Task: estimate the GGA-PBE result for W₂Mo₃ (space group C2/m, #12).
Answer: lattice constant a 13.07 Å, lattice constant b 4.478 Å, lattice constant c 2.745 Å, density 13.69 g/cm³, mean distance to the nearest neighbour 2.742 Å and β of the conventional cell 98.02 °

Q: What does r²SCAN give for Si-site P (P_{Si}) (site 3 of 8) in Ge₃Si₄ (space group Cm, #8) (with 12.5% phosphorus)?
A: The lattice constant a is 12.95 Å, the lattice constant b is 3.929 Å, the lattice constant c is 11.60 Å, the mean distance from the doped site to its 4 nearest neighbours is 2.373 Å and the change in volume per atom is -0.738 %.

Q: What does PBE+D3(BJ) give for Ta-site vanadium in TaMoSe₃Te (space group P3m1, #156) (substituted fraction x = 1/4)?
A: The lattice constant a is 3.397 Å, the lattice constant c is 12.80 Å, the mean distance from the doped site to its 6 nearest neighbours is 2.537 Å and the change in volume per atom is -0.962 %.

Task: estimate the GGA-PBE result for Ga7As4Sb3 (space group R3).
Answer: lattice constant a 11.13 Å and lattice constant c 10.33 Å

Task: estimate the GGA-PBEsol result for Fe-site Zn (Zn_{Fe}) in full-Heusler VFe₂Al (substituted fraction x = 1/16).
Answer: lattice constant a 5.662 Å, mean distance from the doped site to its 8 nearest neighbours 2.492 Å and change in volume per atom 1.202 %

Q: What does GGA-PBEsol give for In₃PAsBi (space group C2, #5)?
A: The lattice constant a is 6.210 Å, the lattice constant b is 18.76 Å, the lattice constant c is 4.392 Å, the density is 6.050 g/cm³, the mean distance to the nearest neighbour is 2.658 Å and the mean distance from Bi to its 4 nearest neighbours is 2.845 Å.

Task: estimate the GGA-PBE result for P-site Ge (Ge_{P}) (next to 4 Nb and 2 Ta) in TaNbP₂ (space group Imm2, #44) (substituted fraction x = 1/18).
Answer: lattice constant a 3.335 Å, lattice constant b 3.368 Å, lattice constant c 11.43 Å, mean distance from the doped site to its 6 nearest neighbours 2.601 Å and change in volume per atom 0.591 %

Q: What does GGA-PBE give for Pb₄CdSnTe₆ (space group P-3m1, #164)?
A: The lattice constant a is 4.580 Å and the lattice constant c is 22.37 Å.

Q: What does PBE+D3(BJ) give for Bi-site Cd (Cd_{Bi}) in tetragonal BiOI (space group P4/nmm, #129) (substituted fraction x = 1/8)?
A: The lattice constant a is 3.969 Å, the lattice constant c is 9.308 Å, the mean distance from the doped site to its 4 nearest neighbours is 2.392 Å and the change in volume per atom is 0.406 %.

Task: estimate the r²SCAN result for Cd-site Cu (Cu_{Cd}) in MgCdZnO₃ (space group P2₁/m, #11) (substituted fraction x = 1/4).
Answer: lattice constant a 5.400 Å, lattice constant b 3.083 Å, lattice constant c 7.586 Å, mean distance from the doped site to its 6 nearest neighbours 2.217 Å and change in volume per atom -2.386 %

Q: What does PBE+D3(BJ) give for Se-site Cl (Cl_{Se}) in 3R-MoSSe (with 14.3% chlorine)?
A: The lattice constant a is 3.199 Å, the lattice constant c is 18.43 Å, the mean distance from the doped site to its 3 nearest neighbours is 2.491 Å and the change in volume per atom is -0.868 %.

Task: estimate the GGA-PBEsol result for In-site Sn (Sn_{In}) (next to 1 P and 3 Sb) in In₂PSb (space group R3m, #160) (with 12.5% tin).
Answer: lattice constant a 4.412 Å, lattice constant c 21.57 Å, mean distance from the doped site to its 4 nearest neighbours 2.754 Å and change in volume per atom 1.510 %

As measured, ZrGeTe4 (Cmc21) has a = 3.979, b = 15.93, c = 10.996 Å (150 K, diffraction, on the paper's own axes).
Q: What does r2SCAN+D3(BJ) give for ZrGeTe4 (space group Cmc21)?
A: The lattice constant a is 4.007 Å, the lattice constant b is 16.23 Å and the lattice constant c is 11.06 Å.

Task: estimate the GGA-PBEsol result for SnGeSi14 (space group P-42m).
Answer: lattice constant a 5.526 Å and lattice constant c 11.01 Å

Q: What does GGA-PBEsol give for CuZn₂GaSe₄ (space group R3m, #160) ((0001) biaxial strain ε∥ = +1%, ordered-cell indexing)?
A: The lattice constant a is 4.031 Å and the lattice constant c is 38.52 Å.

Task: estimate the GGA-PBEsol result for Zn-site Mg (Mg_{Zn}) in ZnN₂O₆ (space group Pa-3, #205) (substituted fraction x = 1/4).
Answer: lattice constant a 7.509 Å, mean distance from the doped site to its 6 nearest neighbours 2.096 Å and change in volume per atom 0.564 %

Task: estimate the GGA-PBEsol result for HfSiO₄ (space group Cmmm, #65).
Answer: lattice constant a 6.343 Å, lattice constant b 6.516 Å and lattice constant c 2.946 Å

When LaNbO4 (monoclinic, C2/c) is measured, the density is 5.906 g/cm³ (powder, X-ray density, XRD unit cell).
Q: What does GGA-PBE give for LaNbO₄ (space group I4₁/a, #88)?
A: The lattice constant a is 5.429 Å, the lattice constant c is 11.72 Å, the density is 5.686 g/cm³, the mean distance to the nearest neighbour is 1.982 Å and the shortest distance between two atoms is 1.875 Å.

Task: estimate the GGA-PBEsol result for WTiO₄ (space group Cm, #8).
Answer: lattice constant a 12.14 Å, lattice constant b 3.886 Å, lattice constant c 6.526 Å and β of the conventional cell 110.1 °

Task: estimate the rev-vdW-DF2 result for BN (space group Fmm2) (under +0.75% of biaxial strain in the (010) plane).
Answer: lattice constant a 2.531 Å, lattice constant b 6.560 Å and lattice constant c 4.377 Å

Q: What does rev-vdW-DF2 give for Te-site Sb (Sb_{Te}) (next to 6 Ge) in Ge₂As₂Te₅ (space group P-3m1, #164) (substituted fraction x = 1/20)?
A: The lattice constant a is 4.126 Å, the mean distance from the doped site to its 6 nearest neighbours is 2.893 Å and the change in volume per atom is -1.442 %.

Q: What does GGA-PBE give for Pb3SnS4 (space group P4/mmm)?
A: The lattice constant a is 4.218 Å, the lattice constant c is 11.97 Å, the density is 6.770 g/cm³, the mean distance to the nearest neighbour is 2.964 Å and the mean distance from S to its 6 nearest neighbours is 2.986 Å.

Task: estimate the GGA-PBEsol result for Bi substituting for Ti in Li2TiSiO5 (space group P4/nmm) (1 in 4).
Answer: lattice constant a 6.519 Å, lattice constant c 4.465 Å, mean distance from the doped site to its nearest neighbour 2.063 Å and change in volume per atom 4.480 %

Task: estimate the GGA-PBEsol result for Zn-site Mg (Mg_{Zn}) (site 3 of 3) in CoZn₃O₄ (space group Pm, #6) (substituted fraction x = 1/12).
Answer: lattice constant a 5.206 Å, lattice constant b 3.210 Å, lattice constant c 5.592 Å, mean distance from the doped site to its 4 nearest neighbours 1.970 Å and change in volume per atom 0.071 %

Q: What does DFT-LDA give for an ultrathin sheet of As (biaxial strain ε∥ = +2%)?
A: The lattice constant a is 3.792 Å, the lattice constant b is 4.348 Å and the height between the outermost atoms is 2.380 Å.

Task: estimate the GGA-PBE result for ZrGe2SiO8 (space group Pmmm).
Answer: lattice constant a 2.937 Å, lattice constant b 6.486 Å, lattice constant c 6.492 Å, density 5.270 g/cm³, mean distance to the nearest neighbour 1.896 Å and mean distance from Ge to its 6 nearest neighbours 1.939 Å

In the lab, BaAgBi (P63/mmc) shows a = 4.949, c = 9.132 Å (powder XRD).
Task: estimate the r²SCAN result for BaAgBi (space group P63/mmc).
Answer: lattice constant a 4.983 Å and lattice constant c 9.347 Å

Measurements on Rh (Fm-3m) find a = 3.794 Å (fcc).
Q: What does GGA-PBEsol give for face-centered cubic Rh?
A: The lattice constant a is 3.783 Å.

Task: estimate the GGA-PBEsol result for Be₃ZnO₃Se (space group Pm, #6).
Answer: lattice constant a 5.155 Å, lattice constant b 3.133 Å and lattice constant c 5.395 Å

Q: What does rev-vdW-DF2 give for Se-site Cl (Cl_{Se}) in NbWS₂Se₂ (space group P-6m2, #187) (with 25% chlorine)?
A: The lattice constant a is 3.269 Å, the lattice constant c is 12.67 Å, the mean distance from the doped site to its 3 nearest neighbours is 2.523 Å and the change in volume per atom is -1.662 %.

Task: estimate the GGA-PBEsol result for GeSi5 (space group P-1).
Answer: lattice constant a 3.876 Å, lattice constant b 6.715 Å and lattice constant c 10.24 Å

Q: What does GGA-PBEsol give for Pt-site Au (Au_{Pt}) (site 2 of 2) in PtPdGeSi (space group Pm, #6) (substituted fraction x = 1/8)?
A: The lattice constant a is 5.723 Å, the lattice constant b is 3.557 Å, the lattice constant c is 6.085 Å, the mean distance from the doped site to its 10 nearest neighbours is 2.735 Å and the change in volume per atom is 0.757 %.